| Formula | Symmetry | experiment | Theory | Remark | Result |
|---|---|---|---|---|---|
| K3La2Ir2O12 | P-4 | - | r²SCAN | - | largest local moment 0.51 μB; saturation magnetization 0.00 T; absolute value of the spin polarization at EF 0.0 %; energy by which FM order is favored over the best competing order -8 meV per magnetic atom |
| CaCu5-type lanthanum pentanickel | - | - | GGA-PBEsol | the magnetic order is undecided | largest local moment 0.33 μB; saturation magnetization 0.18 T; absolute value of the spin polarization at EF 25 %; energy by which FM order is favored over the best competing order 3 meV per magnetic atom |
| Cr2H2F3 | C2/c | - | r²SCAN | - | largest local moment 2.56 μB; saturation magnetization 0.00 T; absolute value of the spin polarization at EF 0.0 %; energy by which FM order is favored over the best competing order -42 meV per magnetic atom |
| EuYb2P2 | P-3m1 | - | r²SCAN | - | largest local moment 6.86 μB; saturation magnetization 0.61 T; absolute value of the spin polarization at EF 88 %; energy by which FM order is favored over the best competing order 1 meV per magnetic atom |
| MnHfBr6 | P-31c | - | r²SCAN+U+rVV10 | - | largest local moment 4.55 μB; saturation magnetization 0.00 T; energy by which FM order is favored over the best competing order -1 meV per magnetic atom |
| Np3Zr2Si4 | P2_1/c | - | r²SCAN | - | largest local moment 3.78 μB; saturation magnetization 0.87 T; absolute value of the spin polarization at EF 7 %; energy by which FM order is favored over the best competing order 22 meV per magnetic atom |
| MnRe2O8 (manganese(II) perrhenate) | Cm | - | r²SCAN+U | - | largest local moment 4.10 μB; saturation magnetization 0.00 T; energy by which FM order is favored over the best competing order -4 meV per magnetic atom |
| Li3Ti3As4 | P-3m1 | - | r²SCAN | the magnetic order is undecided | largest local moment 0.43 μB; saturation magnetization 0.06 T; absolute value of the spin polarization at EF 45 %; energy by which FM order is favored over the best competing order 0.0 meV per magnetic atom |
| MnCoIrGe | P4_2/mmc | - | r²SCAN | - | largest local moment 3.53 μB; saturation magnetization 1.12 T; absolute value of the spin polarization at EF 88 %; energy by which FM order is favored over the best competing order 132 meV per magnetic atom |
| Rb2ReF6 | Fm-3m | - | r²SCAN | - | largest local moment 1.46 μB; saturation magnetization 0.00 T; energy by which FM order is favored over the best competing order -1 meV per magnetic atom |
| LiCo7O8 | I4/mmm | - | r²SCAN+U | - | largest local moment 2.60 μB |
| LuFeO3 | Cmcm | LuFeO3 (P63cm): ordered moment = 2.84 μB (for Fe, at 6 K, by neutron diffraction, on a bulk sol-gel sample); LuFeO3 (Pnma): saturation magnetisation = 0.0119 T (orthoferrite, weak net moment) | r²SCANh | - | largest local moment 3.93 μB; saturation magnetization 0.00 T; energy by which FM order is favored over the best competing order -55 meV per magnetic atom |
| Mo2CrP | I-42m | - | GGA-PBE | - | largest local moment 0.81 μB; saturation magnetization 0.00 T; absolute value of the spin polarization at EF 0.0 %; energy by which FM order is favored over the best competing order -4 meV per magnetic atom |
| Ni2PdCl6 | P-3m1 | - | HSE | - | largest local moment 1.69 μB; saturation magnetization 0.11 T; energy by which FM order is favored over the best competing order 0.0 meV per magnetic atom |
| Cs2NiO3 | Cmcm | - | r²SCAN+U | - | largest local moment 1.86 μB; saturation magnetization 0.00 T; energy by which FM order is favored over the best competing order -246.4 meV per magnetic atom |
| AgBa2TaO6 | Fm-3m | - | r²SCAN | - | largest local moment 0.64 μB; saturation magnetization 0.00 T; energy by which FM order is favored over the best competing order -113 meV per magnetic atom |